DFT results

Formula, Symmetry, Case, Method, Remark, Result, measured
Hf1 Mo4 Ta1, "Cmmm, No. 65", with the lattice vectors of TiTaMo4, r²SCAN, -, λ_ep 0.223; electron mean free path (EMFP) at 300 K 18.05 nm, -
Ti1 V1 W2, "F-43m, No. 216", -, r²SCAN, -, λ_ep 0.614; electron mean free path (EMFP) at 300 K 4.034 nm, -
Ge2 Nb1 Si4 Ti2, "C222, No. 21", -, r²SCAN, -, λ_ep 0.267; electron mean free path (EMFP) at 300 K 12.83 nm, -
Nb1 Ta3 W2, "Cmm2, No. 35", -, r²SCAN, -, λ_ep 0.712; electron mean free path (EMFP) at 300 K 4.956 nm, -
Ga2Al2N3P, P3m1, +0.8% uniaxial strain along [1-100], PBEsol, doubtful, λ_ep 0.161; electron mean free path (EMFP) at 300 K 39.16 nm, -
Au3 Pd1, "Pmm2, No. 25", -, r²SCAN, -, λ_ep 0.142; electron mean free path (EMFP) at 300 K 33.16 nm, -
Ca1 Cu1 Ni1, "Imma, No. 74", -, r²SCAN, -, λ_ep 0.166; electron mean free path (EMFP) at 300 K 13.58 nm, -
ditungsten nitride (W2N), "Pnnm, No. 58", with the lattice vectors of Nb2N, PBEsol, -, λ_ep 1.085; electron mean free path (EMFP) at 300 K 2.005 nm, -
Au1 Nb1, "Pmma, No. 51", with the lattice vectors of NbPt, r²SCAN, -, λ_ep 0.360; electron mean free path (EMFP) at 300 K 6.957 nm, -
Hf1 N4 Nb2 Ta1, "Pmm2, No. 25", with the lattice vectors of TaNb2VN4, PBEsol, -, λ_ep 0.216; electron mean free path (EMFP) at 300 K 9.764 nm, -
TiMo3B4, Pmm2, on the lattice of TiNb3B4, PBEsol, -, λ_ep 0.469; electron mean free path (EMFP) at 300 K 5.135 nm, -
Hf1 Pt1 Zn1, "Cmcm, No. 63", -, r²SCAN, -, λ_ep 0.606; electron mean free path (EMFP) at 300 K 6.201 nm, -
fcc elemental silver, -, -0.75% equibiaxial strain in (110), r²SCAN, -, λ_ep 0.138; electron mean free path (EMFP) at 300 K 50.80 nm, unstrained Ag (Fm-3m): electron–phonon coupling constant 0.11 (tunnelling)
Mo1 Zn6, "Fm-3m, No. 225", -, r²SCAN, -, λ_ep 0.429; electron mean free path (EMFP) at 300 K 12.99 nm, -
In1 Pt3, "Cmmm, No. 65", -, r²SCAN, -, λ_ep 0.233; electron mean free path (EMFP) at 300 K 11.38 nm, -
hcp Mg, P63/mmc, "-3.6% uniaxial strain along [11-20], other dimensions held", PBEsol, -, λ_ep 0.223; electron mean free path (EMFP) at 300 K 28.02 nm, unstrained Mg (P63/mmc): electron–phonon coupling constant 0.35
In2NAs, P3m1, +3% biaxial strain in the (10-10) plane, r²SCAN, doubtful, λ_ep 0.269; electron mean free path (EMFP) at 300 K 11.12 nm, -
Au1 Zn1, "P213, No. 198", -, r²SCAN, -, λ_ep 0.469; electron mean free path (EMFP) at 300 K 9.780 nm, -
Hf3 Zr1, "Pmm2, No. 25", with the lattice vectors of Sc3Zr, r²SCAN, -, λ_ep 0.446; electron mean free path (EMFP) at 300 K 4.267 nm, -
Ta3Al, Cmcm, -, PBEsol, -, λ_ep 0.315; electron mean free path (EMFP) at 300 K 5.582 nm, -
cubic tantalum monocarbide, -, +1.6% equibiaxial strain in (110), r²SCAN, doubtful, λ_ep 1.146; electron mean free path (EMFP) at 300 K 3.034 nm, "unstrained TaC (rock salt, Fm-3m): electron–phonon coupling constant 0.65 (powder, by McMillan's formula, specific heat and Tc with McMillan formula)"
L12 TaRh3, -, -, r²SCAN, -, λ_ep 0.237; electron mean free path (EMFP) at 300 K 13.87 nm, -
Ga2 In1 La1 Zn1, "Imm2, No. 44", with the lattice vectors of LaAuInGa2, PBEsol, -, λ_ep 0.288; electron mean free path (EMFP) at 300 K 9.760 nm, -
iridium dioxide (IrO2), "P42/mnm, No. 136", "ε = +2% along [110], all other strain components zero", PBEsol, -, λ_ep 0.159; electron mean free path (EMFP) at 300 K 15.29 nm, -
C1 Mo3 N1 Ti1, "Imm2, No. 44", -, r²SCAN, -, λ_ep 0.583; electron mean free path (EMFP) at 300 K 3.640 nm, -
IrNiCu4, P4/mmm, -, PBEsol, doubtful, λ_ep 0.260, -
HfZr2TiN2, Pm, -, r²SCAN, -, λ_ep 0.432; electron mean free path (EMFP) at 300 K 4.832 nm, -
Mg2Ag6B, Fm-3m, on the lattice of Mg2Pt6B, PBEsol, -, λ_ep 0.376; electron mean free path (EMFP) at 300 K 11.05 nm, -
Ge1 Ir2 Zn1, "Fm-3m, No. 225", -, PBEsol, doubtful, λ_ep 0.435, -
NbWAl, Imma, -, r²SCAN, -, λ_ep 0.550; electron mean free path (EMFP) at 300 K 3.591 nm, -
Rh2 Zn1 Zr1, "Fm-3m, No. 225", with the lattice vectors of TiRh2Zn, r²SCAN, -, λ_ep 0.098; electron mean free path (EMFP) at 300 K 30.07 nm, -
S4 Sc3, "I4/mmm, No. 139", +0.8% equibiaxial strain in (100), PBEsol, -, λ_ep 0.257; electron mean free path (EMFP) at 300 K 9.554 nm, -